PBEsol predicts that Be2YNbSi2 (P-3m1) (+1% biaxial strain in the (0001) plane) has a V/N of 14.8 A^3/atom.
PBE gives ordered Sn0.25Si0.25Ge0.5 (P3m1, no. 156) a V/N of 25.8 A^3/atom.
vdW-DF gives SrTi2SnS6 (P4/mmm, no. 123) a V/N of 22.6 A^3/atom.
WC predicts that rock-salt TlCl (Fm-3m, no. 225) has a V/N of 31.2 A^3/atom. Measurements on TlCl (Pm-3m) find a volume of 29.68 Å³/atom (diffraction).
PBEsol gives PbGe (F-43m) (at 4 GPa) a V/N of 29.3 A^3/atom.
PET-OMat-S (machine-learned potential) predicts that TiNbMo2 (Imm2) (+2.4% biaxial strain in the (001) plane) has a V/N of 16.8 A^3/atom.
PET-OMAD-S+D3(BJ) (machine-learned potential) gives WMoSe3Te (P3m1, no. 156) a V/N of 19.7 A^3/atom.
GFN1-xTB (tight binding) predicts that Ge7SiC8 (P3m1) (-1.6% biaxial strain in the (0001) plane) has a V/N of 12.8 A^3/atom.
PBE predicts that B1 CsI (-1.5% biaxial strain in the (001) plane) has a V/N of 59.1 A^3/atom. When unstrained CsI (Pm-3m) is measured, the volume is 47.62 Å³/atom (diffraction).
PBEsol predicts that Mn2Co2PdNi3 (Pmm2, no. 25) has a V/N of 11.3 A^3/atom.
PET-MAD-S 1.6 (machine-learned potential) predicts that ordered WSi1.5Ge0.5 (Amm2, no. 38) has a V/N of 13.8 A^3/atom.
PET-MAD-S 1.6 (machine-learned potential) gives WSiC2 (R3m, no. 160) a V/N of 11.4 A^3/atom.
GFN1-xTB (tight binding) gives NiSi2 (Fm-3m, no. 225) (-0.75% uniaxial strain along [110]) a V/N of 15.0 A^3/atom. When unstrained NiSi2 (Fm-3m) is measured, the volume is 13.17 Å³/atom (diffraction).
MACE-MPA-0 (machine-learned potential) gives VHfCN (P4/mmm, no. 123) (+1% biaxial strain in the (001) plane) a V/N of 10.9 A^3/atom.
PBE predicts that Nb5MoC3N3 (P3m1, no. 156) (-0.75% biaxial strain in the (0001) plane) has a V/N of 10.7 A^3/atom.
PBEsol gives ordered Cd0.5Zn0.5 (P-6m2, no. 187) a V/N of 17.9 A^3/atom.